compound & space group & system & experiment & functional & remark & result \\
\hline
Cs2RuF2IBr3 & Fmm2 & - & - & DFT-HSE06 & - & density 3.955 g/cm³; mean distance to the nearest neighbour 2.604 Å; lattice constant a 10.57 Å; lattice constant b 11.40 Å; lattice constant c 10.75 Å; mean distance from Br to its nearest neighbour 2.513 Å \\
AlGaAu$_2$Ba & Cmme & point defect Pt$_{\mathrm{Au}}$ (5-fold site), 1 in 12 & - & DFT-r2SCAN & - & density of states within about 0.4 eV of the Fermi level 0.529 states/eV per atom \\
W$_5$V$_2$ & C2/m & (001) surface plane, 6.9 Å film & - & r2SCAN+SOC & - & density of states within about 0.2 eV of the Fermi level 0.913 states/eV per atom \\
NiIr$_2$O$_6$ & P4$_2$/mnm & (001) surface plane, 13.9 Å film & - & PET-OMat-S (machine-learned potential) & - & surface energy 2.0 J/m2 \\
germanium(II) iodide & R$\bar{3}$m & - & GeI2 (P-3m1): band gap 2.59 eV (optical measurement) & DFT-HSE06 & - & calculated widest gap near the Fermi level 2.583 eV; calculated gap between filled and empty levels 2.583 eV \\
In2AlAsSb2 & P3m1 & neutral Sb vacancy (site 3 of 4), 36-atom cell & - & DFT-r2SCAN & - & mean outward shift of the defect site's first shell of neighbours -0.474 Å; largest shift of a host atom 1.461 Å \\
lithium hexahydridoplatinate(IV) & Fm$\bar{3}$m & point defect Bi$_{\mathrm{Pt}}$, 1 in 8 & - & DFT-r2SCAN & - & lattice constant a 6.806 Å; mean distance from the doped site to its 6 nearest neighbours 1.955 Å; change in volume per atom 5.214 % \\
Al$_9$CaSr$_2$ & R$\bar{3}$m & - & - & rev-vdW-DF2 & - & density of states within about 0.4 eV of the Fermi level 0.400 states/eV per atom \\
ordered In$_{0.25}$Al$_{0.625}$Ga$_{0.125}$Te$_{0.25}$Se$_{0.25}$S$_{0.5}$ & Cm & - & - & r2SCAN+D3(BJ) & - & calculated band gap 0.6 eV \\
HgCsBrI$_2$ & P2$_1$/m & (001) surface plane, 8.2 Å film & - & TASK & - & electron affinity 2.9 eV \\
PbAgSeF & P4/nmm & (100) surface plane, 12.3 Å film & - & DFT-HSE06 & - & mean distance to the nearest neighbour 2.493 Å; distance between the film's outermost nuclei 10.72 Å; shortest distance between two atoms 2.229 Å \\
ordered Cd$_{0.5}$Zn$_{0.5}$S$_{0.75}$Se$_{0.25}$ & Amm2 & point defect Vac$_{\mathrm{Se}}^{×}$, 32-atom cell & - & DFT-HSE06 & - & calculated widest gap near the Fermi level 2.091 eV; calculated gap between filled and empty levels 2.091 eV \\
Al$_4$Cu$_2$AsPSe$_4$ & C222 & - & - & rSCAN & - & hole mass (harmonic mean over directions) 0.493 m_e \\
GaZn$_2$Ti$_3$ & P4/mmm & (110) surface plane, 7.9 Å film & - & r2SCAN+D3(BJ)+SOC & doubtful: it includes the strain energy of another functional's geometry & surface energy 2.2 J/m2 \\
Ir$_4$LaB$_4$ & P4$_2$/n & (001) surface plane, 4.0 Å film & - & DFT-PBEsol & - & work function 4.7 eV \\
α-PbO2-type germanium oxide & - & - & GeO2 (P42/mnm): volume 9.21 Å³/atom (diffraction) & TM & - & volume 9 Å³/atom \\
SnPb$_3$S$_3$Se & R3m & (11$\bar{2}$0) surface plane, 10.4 Å film & - & DFT-r2SCAN & doubtful: the cell's symmetry or starting geometry may have kept it from a lower structure & ionization potential 4.5 eV \\
CaZrV2O8 & I-4m2 & (100) surface, 7.0 Å film & - & DFT-PBEsol & - & electron affinity 4.7 eV \\
Sr2CdO3 & Imm2 & Ga substituting for Cd, 1 in 5 & - & PET-OMAD-S (machine-learned potential) & - & substitution energy -1.1 eV \\
Ir$_8$Hf & I4/mmm & - & - & DFT-HSE06 & doubtful: it includes the strain energy of another functional's geometry & formation energy -0.3 eV/atom \\
Au$_3$Cu$_5$Sc$_2$Ca$_6$ & I4mm & - & - & TM & - & density of states within about 0.4 eV of the Fermi level 0.684 states/eV per atom \\
AlB2-type vanadium diboride & - & - & - & DFT (LDA) & - & density of states within about 0.4 eV of the Fermi level 0.381 states/eV per atom \\
Hf4ZrSSe9 & Cm & - & - & PET-MAD-S 1.6+D3(BJ) (machine-learned potential) & - & shear modulus (Hill average) 22.74 GPa; Young's modulus (Hill average) 55.89 GPa; highest zone-centre vibration of the computed cell 299.0 cm⁻¹; energy of mixing from Hf5SSe9 and Zr5SSe9 in the Cm structure 0.802 meV/atom; Poisson's ratio (Hill average) 0.229 \\
ordered Mg$_{0.375}$Cd$_{0.125}$Zn$_{0.5}$O & P3m1 & point defect Vac$_{\mathrm{O}}^{×}$ (site 3 of 8), 48-atom cell & - & DFT-r2SCAN & - & mean outward shift of the defect site's first shell of neighbours -0.228 Å; largest shift of a host atom 0.303 Å \\